optB88-vdW run on HgBr₂ (space group Cmc2₁, no. 36), at a pressure of 3 GPa finished: atomic volume = 26 Å³ per atom [observed: HgBr2 (Cmc21) at ambient pressure: volume = 32.73 Å³/atom (diffraction)]
PET-OMAD-S (machine-learned potential) run on CuAu-ordered CuInS2 (space group P-4m2), +1.6% biaxial strain in the (001) plane finished: atomic volume = 21 Å³ per atom [observed: unstrained CuInS2 (I-42d): volume = 21.04 Å³/atom (diffraction)]
MACE-MPA-0+D3(BJ) (machine-learned potential) run on HfSe2 (space group Pca21) finished: atomic volume = 22 Å³ per atom
PET-MAD-S 1.6 (machine-learned potential) run on ordered SnSe₀.₂₅S₀.₇₅ (space group Pm, no. 6) finished: atomic volume = 26 Å³ per atom
rMS-RPBEl run on Ir₇In (space group Fm-3m, no. 225) finished: atomic volume = 15 Å³ per atom
GGA-PBEsol run on Nb5Mo (space group Cmmm) finished: atomic volume = 17 Å³ per atom
SevenNet-l3i5 (machine-learned potential) run on LaY₂Co₄Pb₂ (space group C2/m, no. 12) finished: atomic volume = 21 Å³ per atom
SevenNet-0 (machine-learned potential) run on LaMn₃O₄ (space group Pm-3n, no. 223) finished: atomic volume = 14 Å³ per atom